{"formula": "CaBaZr2O6", "sg": "P4/mmm", "xc": "r2SCANh", "computed E_g [eV]": 4.6}
{"formula": "NbSn2S4Se2", "sg": "Cm", "xc": "LDA", "electronic density of states near the Fermi level (within about 0.2 eV) [states/eV per atom]": 0.230}
{"formula": "GeCrTe3", "case": "nanosheet", "xc": "revPBE", "computed E_g [eV]": 0.3}
{"formula": "zinc germanium nitride", "sg": "R-3m", "xc": "HSE06@PBE", "computed E_g [eV]": 1.8, "measured": "ZnGeN2 (beta-NaFeO2-type orthorhombic, Pna21): band gap 3.4 eV (powder, UV-vis diffuse reflectance)"}
{"formula": "BaAl2P2", "sg": "P63/mmc", "case": "Ge_{P}, 6.25% Ge", "xc": "r²SCAN", "electronic density of states near the Fermi level (within about 0.4 eV) [states/eV per atom]": 0.116}
{"formula": "CoBi2SnO6", "sg": "R3", "case": "V_{O}[0] (site 2 of 2), 30-atom cell", "xc": "HSE06", "remark": "doubtful", "computed largest gap near E_F [eV]": 1.706}
{"formula": "aluminum", "case": "(111)-oriented slab, about 12 Å thick", "xc": "r2SCAN+D4", "E_vac − E_F [eV]": 4.1}
{"formula": "FeCoSi", "sg": "P-3m1", "case": "Ga substituting for Fe (site 2 of 2), under -1.2% of biaxial strain in the (0001) plane (on the ordered crystal's own axes), 8.33% Ga", "xc": "GGA-PBE", "remark": "doubtful: the cell's symmetry or starting geometry may have kept it from a lower structure", "c lattice constant [Å]": 4.960, "average distance from the dopant site to its 14 nearest neighbors [Å]": 2.580, "volume change per atom [%]": 1.107}
{"formula": "scheelite-type yttrium arsenate", "xc": "LAK", "computed E_g [eV]": 5.1}
{"formula": "lead(II) bromide", "sg": "Cmce", "case": "nanosheet, 1 layer", "xc": "rev-vdW-DF2", "conduction band minimum below the vacuum level [eV]": 4.4}
{"formula": "Ni4InSb", "sg": "P-6m2", "xc": "GGA-PBE", "bulk modulus K [GPa]": 144}
{"formula": "(100)-oriented MnP-type platinum monogermanide surface", "sg": "Pnma", "case": "8.6 Å film", "xc": "r²SCAN", "E_vac − E_F [eV]": 4.9}
{"formula": "CuAl5", "sg": "P2/m", "case": "(001) surface, 6.7 Å film", "xc": "PW91", "E_vac − E_F [eV]": 3.9}
{"formula": "Ga2Al2PN3", "sg": "Fmm2", "xc": "PET-OMat-S (machine-learned potential)", "G_Hill [GPa]": 84.29, "Young's modulus (Voigt–Reuss–Hill average) [GPa]": 210.3, "maximum phonon frequency at Γ (simulation cell) [cm^-1]": 620.7, "mixing energy relative to GaAlP2 and GaAlN2 in the P-4m2 structure [meV atom⁻¹]": 179.4}
{"formula": "(110)-oriented rock-salt lead telluride surface", "sg": "Fm-3m", "case": "9.1 Å film", "xc": "PET-OMat-S (machine-learned potential)", "surface energy γ [J/m^2]": 0.2}
{"formula": "MnCoFe3Ni3", "sg": "P-4m2", "xc": "r²SCAN", "electronic density of states near the Fermi level (within about 0.4 eV) [states/eV per atom]": 0.781, "DOS spin polarization near E_F [%]": -59.38, "largest single-site spin moment (m_max) [μB]": 3.412}
{"formula": "InAlSbBi", "sg": "R3m", "case": "neutral Al-on-Sb antisite, 28-atom cell, from the pure elements", "xc": "r²SCAN", "remark": "doubtful: it includes the strain energy of another functional's geometry", "energy of formation [eV]": 2.2}
{"formula": "SnSi4C3Ge2", "sg": "Cm", "case": "Sn_{Si}[0] (site 3 of 4), 30-atom cell, from the pure elements", "xc": "GGA-PBEsol", "energy of formation [eV]": 0.1}
{"formula": "β-Li2SO4", "sg": "P21/c", "case": "(001) surface, 8.0 Å film", "xc": "HSE06@PBE", "E_vac − E_VBM [eV]": 8.3}
{"formula": "InGaSeTe", "sg": "Cm", "case": "sheet, 1 layer", "xc": "HSE06@PBE", "computed E_g^dir [eV]": 1.964}
{"formula": "rock-salt rubidium chloride", "sg": "Fm-3m", "xc": "MACE-MPA-0 (machine-learned potential)", "cell volume per atom [Å3/atom]": 37, "measured": "volume 35.63 Å³/atom (diffraction)"}
{"formula": "MgZn3S4", "sg": "P3m1", "xc": "GGA-PBEsol", "lattice constant a [Å]": 3.833, "c lattice constant [Å]": 12.60}
{"formula": "Hf3ZrO8", "sg": "P-42m", "case": "In substituting for Zr, 1 in 4", "xc": "GGA-PBEsol", "remark": "doubtful: the moment doesn't fit the electron count, so bands are partly filled on this k-mesh", "total spin moment per cell [μB]": 0.866, "largest single-site spin moment (m_max) [μB]": 0.032}
{"formula": "TiNiGe2", "sg": "Pmn21", "case": "(110) surface, 9.8 Å film", "xc": "GGA-PBEsol", "remark": "doubtful: it includes the strain energy of another functional's geometry", "surface energy γ [J/m^2]": 0.9}